- IrNiSi4 [R-3m], at 2.5 GPa: GGA-PBE theoretical electronic band gap 0.00 eV
- intermetallic NbNi2Ga [P4/mmm]: GGA-PBEsol theoretical electronic band gap 0.00 eV [observed: NbNi2Ga (Heusler, Fm-3m): band gap = 0 eV (a metal, no gap)]
- YTaBr7Cl [P1], (100) in-plane biaxial strain of +2.4%: HSE06 theoretical electronic band gap 2.33 eV
- cesium copper sulfide (CsCu3S2) [P-3m1]: WC theoretical electronic band gap 1.70 eV
- FePt2NiSi2 [R-3m]: LDA theoretical electronic band gap 0.00 eV
- indium gallium aluminum nitride (InGaAlN3) [Cc], (100) in-plane biaxial strain of +2.4%: PBE+D3(BJ) theoretical electronic band gap 1.43 eV
- intermetallic WMoCu3Al3 [Pmm2]: GGA-PBE theoretical electronic band gap 0.00 eV
- HfZr3CN3 [Amm2], uniaxially strained by -2.4% along [001]: r²SCAN theoretical electronic band gap 0.00 eV
- ZnSnO2 [Pmm2], at 2 GPa: LDA theoretical electronic band gap 1.23 eV
- Ba2STe [R-3m], -1.5% biaxial strain in the (0001) plane: HSE06@PBE theoretical electronic band gap 2.19 eV
- InAlN2 [P3m1], at 5 GPa: HSE06@PBE theoretical electronic band gap 2.15 eV [observed: Al0.5In0.5N (alloy, wurtzite, P63mc): optical gap = 2.56 eV (film, sputtered on sapphire, degenerate n-type 10^20-10^21 cm-3, Burstein-Moss shifted)]
- δ-MgB2H8, (100) in-plane biaxial strain of +0.5%: r2SCAN+D4 theoretical electronic band gap 5.81 eV
- hexagonal lithium phosphide, (0001) in-plane biaxial strain of +3%: HSE03 theoretical electronic band gap 1.29 eV
- ordered LiTa0.5Nb0.5O3 [R-3], -4.5% (11-20) biaxial strain, out-of-plane dimension fixed: GGA-PBE theoretical electronic band gap 2.88 eV
- Ca2NF [P-3m1]: HSE06 theoretical electronic band gap 2.55 eV
- VPtSSe3 [P3m1], +0.8% biaxial strain in the (0001) plane: PBE+D3(BJ) theoretical electronic band gap 0.00 eV
- TiO2 (titanium dioxide) [Fm-3m], lattice parameters set to ZrO2 values: GW (G0W0@PBE) theoretical electronic band gap 1.80 eV [observed: TiO2 (TiO2(B)): band gap = 3.0 eV (n-type)]
- TiS2 (titanium disulfide) [I-42d], at 1.5 GPa: r²SCAN theoretical electronic band gap 1.48 eV [observed: TiS2 (C6 (CdI2 type), P-3m1) at ambient pressure: optical gap = 0.7 eV (298 K, near-stoichiometric, slightly Ti-rich)]
- Ga5AlP3As3 [Pmm2], uniaxially strained by -1% along [001]: GGA-PBE theoretical electronic band gap 1.28 eV
- beta-yttrium disilicate, (100) in-plane biaxial strain of +1.5%: HSE06@PBE theoretical electronic band gap 6.66 eV
- zinc-blende copper(I) bromide, uniaxially strained by +2% along [111]: optB86b-vdW theoretical electronic band gap 0.44 eV [observed: unstrained CuBr (F-43m): band gap = 2.94 eV (298 K)]
- Sn (tin) [I-43d]: GGA-PBEsol theoretical electronic band gap 0.00 eV [observed: Sn (α): band gap = 0.0 eV (0 K, direct)]
- BaSrTi2O6 [P4mm]: HSE06 theoretical electronic band gap 3.29 eV [observed: BaSrTi2O6 (alloy, Pm-3m): band gap = 3.46 eV (film, optical absorption edge)]
- hexagonal InGaO3 [P6_3/mmc], +2% (0001) biaxial strain, out-of-plane dimension fixed: GGA-PBE theoretical electronic band gap 1.27 eV [observed: unstrained InGaO3 (β-Ga2O3 type, C2/m): band gap = 3.3 eV (approximate)]
- lutetium gallium scandium selenide (Lu2GaScSe6) [P-6m2]: GGA-PBEsol theoretical electronic band gap 0.00 eV
- 4H-zinc sulfide, (0001) in-plane biaxial strain of +1.5%: r²SCAN theoretical electronic band gap 2.62 eV [observed: unstrained ZnS (4H, P63mc): band gap = 3.85 eV]
- KIn2CP [P4mm], -2.25% (110) biaxial strain, out-of-plane dimension fixed: PBEsol+SOC theoretical electronic band gap 0.00 eV
- PbSi2C3 [P3m1]: GGA-PBEsol theoretical electronic band gap 0.35 eV
- ordered W0.5Mo0.5O3 [P4/n], uniaxially strained by -2.25% along [100]: HSE06@PBE theoretical electronic band gap 2.47 eV
- Ge2SiN4 [I-42d], (001) in-plane biaxial strain of -3.6%: HSE06@PBE theoretical electronic band gap 4.38 eV
- YAlN2 [P3m1]: PBE0@PBE theoretical electronic band gap 3.50 eV
- ordered SiS0.5Se1.5 [C2]: SCAN theoretical electronic band gap 2.75 eV